r²SCAN run on Ba2Ir4Al18H in Amm2, no spin finished: formation energy = -0.60 eV/atom
r²SCAN run on LaNi2Ir3 in Amm2, (104) surface, no spin finished: surface energy = 1.94 J/m2
r²SCAN run on PdPtSi2 in #26 finished: net magnetic moment = 0.00 μB/atom
RPBE run on HfTaSi2 in P21/m, (210) surface finished: adsorption energy of N by RPBE = -0.83 eV
r²SCAN run on Hf8Os7Au in #221, spin-unpolarized finished: density = 17.69 g/cm³, cohesive energy = 7.64 eV/atom, states at Fermi level = 0.323 per eV per atom
r2SCAN+rVV10 run on Al2SnS4 in Pnna finished: shear modulus = 21 GPa, Young's modulus = 49 GPa
HSE06 run on SrAgAuSnS4 in #82 finished: computed band gap = 0.00 eV
r2SCAN+rVV10 run on Zn3Se2S in #36 finished: density = 5.00 g/cm³, energy above competing phases = 8 meV/atom, cohesive energy = 3.12 eV/atom
DD-r2SCANH with spin-orbit coupling run on Ba8Mo8O31(O2) in #1 finished: excess of the least direct gap over the band gap by DD-r2SCANH = 0.08 eV
r2SCAN+rVV10 run on TlInTeO6 in P-421m finished: net magnetic moment = 0.00 μB/atom
r²SCAN run on MgCrO4 in #2 finished: volume = 12.0 Å³/atom; vs expt.: MgCrO4 (Cmcm): volume = 11.78 Å³/atom (diffraction)
r²SCAN run on NaLiPt4Al8 in #166 finished: formation energy = -0.84 eV/atom
HSE06 run on Y2W3O12 in #15 finished: net magnetic moment = 0.00 μB/atom
r2SCAN+rVV10 run on Zn4S3Cl2 in #36 finished: volume = 20.7 Å³/atom
r²SCAN run on wurtzite-stannite Cu2CdSiS4 finished: density = 4.30 g/cm³, energy above competing phases = -17 meV/atom, cohesive energy = 3.81 eV/atom; vs expt.: density = 4.27 g/cm³ (orthorhombic, X-ray density)
r2SCAN+rVV10 run on Pd4InAl in P4/nmm finished: formation energy = -0.68 eV/atom